Calculated properties

PbO2 (lead dioxide) (space group I4/m), -4.5% axial strain along [110] at fixed cross-section by CHGNet 0.3.0 (machine-learned potential) (remark: without LO-TO splitting) → highest zone-center phonon frequency 576 cm⁻¹ [measured: unstrained PbO2 (P42/mnm): highest zone-centre phonon 653 cm⁻¹ (Raman)]
Mg2SnPbS2Se2 (space group Cm), +2% uniaxial strain along [001] by DFT-PBEsol → volume 22.7 Å³ per atom
In3SbSe2 (space group Immm), under an applied pressure of 0.5 GPa by DFT-PBEsol → lowest optical phonon at the zone centre (negative if imaginary) 42.47 cm⁻¹
HfTi3Ge2 (space group I4mm) by PET-OMAD-S (machine-learned potential) → volume 16.6 Å³ per atom
InGeS3 (space group P-31m) by rVV10 → elastic constant C13 11.32 GPa, elastic constant C33 36.47 GPa, elastic constant C44 6.44 GPa, Poisson's ratio (Hill average) 0.289
Pd2AuAgSr2Si4 (space group C222) by rev-vdW-DF2 (remark: doubtful: it includes the strain energy of another functional's geometry) → formation energy -0.57 eV per atom
intermetallic CaMg2Bi2 (space group P-3m1), under biaxial strain of +1.5% in the (0001) plane by vdW-DF3-opt2 → volume 30.3 Å³ per atom [measured: unstrained CaMg2Bi2 (P-3m1): volume 29.76 Å³/atom (diffraction)]
4H-SiC (space group P63mc), at 5 GPa by DFT-PBEsol → calculated band gap 2.11 eV [measured: SiC (4H, P63mc) at ambient pressure: band gap 3.26 eV (300 K)]
CrVO4-type indium phosphate by GW (G0W0@PBEsol) → calculated band gap 5.02 eV [measured: band gap 4.5 eV (orthorhombic)]
rocksalt zinc oxide by HSE03 → calculated smallest direct gap 3.619 eV [measured: ZnO (wurtzite, P63mc): band gap 3.2 eV]
AuCuInGaTeSe3 (space group P1) by DFT (r2SCAN) (remark: doubtful: the gap is so narrow that the bands may be inverted) → hole mass (harmonic mean over directions) 0.106 m_e
ordered ZnS0.25Se0.5Te0.25 (space group Pmm2), strained +2.4% in shear between [100] and [010] by DFT (LDA) → energy relative to the unstrained cell 0.799 meV/atom, shear stress 0.478 GPa
RuIr5 (space group Cmmm), +2% biaxial strain in the (001) plane by MS1 → density of states within about 0.2 eV of the Fermi level 0.872 states/eV per atom
cesium strontium thallium iodide (CsSrTlI6) (space group P312) by DFT (LDA) (remark: doubtful: it includes the strain energy of another functional's geometry) → formation energy -1.28 eV per atom
MAX-phase GaTa2C, +2.4% [1-100] uniaxial strain by WC → density of states within about 0.2 eV of the Fermi level 0.405 states/eV per atom
cuprite cuprous oxide by optB88-vdW → volume 13.2 Å³ per atom [measured: volume 12.97 Å³/atom (diffraction)]
CrSe2 (chromium diselenide) (space group Pa-3) by hybrid DFT (HSE06) → calculated band gap 0.00 eV [measured: CrSe2 (1H (trigonal prismatic) monolayer, P63/mmc): band gap 0.75 eV (monolayer, film, nanostructure, scanning tunneling spectroscopy)]
lead cadmium sulfide (PbCdS2) (space group C2/m) by r²SCAN+rVV10 → highest zone-centre vibration of the computed cell 261.6 cm⁻¹
CdRu3SiGe (space group I4/mmm) by DFT-PBEsol → density of states within about 0.4 eV of the Fermi level 0.643 states/eV per atom, shear modulus (Hill average) 80.15 GPa, Young's modulus (Hill average) 212.9 GPa, elastic constant C11 341.2 GPa, elastic constant C12 164.3 GPa, elastic constant C13 144.6 GPa
intermetallic SrCaCuGa (space group Amm2) by PET-OMat-S (machine-learned potential) (remark: without LO-TO splitting) → highest zone-center phonon frequency 187 cm⁻¹
intermetallic MgMoRh2 (space group P4/mmm) by LAK → density of states within about 0.2 eV of the Fermi level 0.649 states/eV per atom
ordered Cd0.6Hg0.4Te (space group I-4m2) by DFT (r2SCAN) → volume 35.4 Å³ per atom
intermetallic Mo2CrMn3 (space group R-3m) by MACE-MPA-0 (machine-learned potential) → bulk modulus 207 GPa
CoGa2Se4 (space group I-42m), -0.75% biaxial strain in the (001) plane by DFT (r2SCAN) → highest zone-centre vibration of the computed cell 291.7 cm⁻¹, largest spin moment on one atom 2.382 μB, energy relative to the unstrained cell 0.700 meV/atom, mean in-plane stress, positive in tension -0.635 GPa